skutterudite RhSb3 was studied in PET-OMat-S+D3(BJ) (machine-learned potential), where its E_form equals -0.37 eV atom⁻¹. In experiments on it, the formation enthalpy is -135.2 kJ/mol, or -0.3503 eV/atom (powder, high-temperature direct synthesis calorimetry).
Within GLLB-SC, GaAlSb2 (space group P-4m2) is found to have a computed maximum gap around the Fermi energy of 0.859 eV and a computed highest occupied to lowest unoccupied eigenvalue gap of 0.859 eV.
Within LDA, a neutral vacancy on the Ga sublattice (site 1 of 3) in ordered In0.5Ga0.5N (space group P3m1) (36-atom cell, chemical potentials of the pure elements) (remark: doubtful: it includes the strain energy of another functional's geometry) is found to have a ΔE_f of 7.54 eV.
Within MACE-MPA-0 (machine-learned potential), Mn at the Sc position in ScCd3 (space group P63/mmc) (1 out of 6) is found to have a substitution energy of 1.63 eV.
The (11-20) surface of Cd2SeTe (space group P3m1) (6.7 Å film) was studied in PET-OMat-S (machine-learned potential), where its surface energy per unit area equals 0.19 J m-2.
WSeS (space group C2/m) was studied in PBE+D3(BJ), where its lattice constant a equals 25.64 Å, its unit-cell parameter b equals 3.216 Å and its cell length c equals 5.557 Å.
the TiCoNi2Al2(11-20) surface (space group P3m1) (8.2 Å thick film) was studied in SevenNet-0 (machine-learned potential), where its surface energy per unit area equals 1.45 J m-2.
the CSi3(11-20) surface (space group R3m) (4.9 Å thick film) was studied in PBEsol, where its electron work function equals 5.09 eV.
The (110) surface of YbH2 (space group Pnma) (8.9 Å film) was studied in r2SCAN (remark: doubtful: it includes the strain energy of another functional's geometry), where its surface energy per unit area equals 1.00 J m-2.
the ZrAlN2(10-10) surface (space group P-3m1) (7.8 Å thick film) was studied in PET-MAD-S 1.6 (machine-learned potential), where its surface energy per unit area equals 2.06 J m-2.
the ordered Ga0.2Al0.8As0.2Sb0.8(010) surface (space group P1) (6.5 Å thick film) was studied in PBE (remark: doubtful: the gap is so narrow that the bands may be crossed or inverted), where its computed VBM–CBM gap equals 0.14 eV.
Within PBE, a neutral Sb vacancy in Ag3Sb (space group Pmmn) (32-atom cell) is found to have an average displacement of first-nearest-neighbor atoms away from the defect site of -0.084 Å and a maximum host-atom displacement Δr_max of 0.167 Å.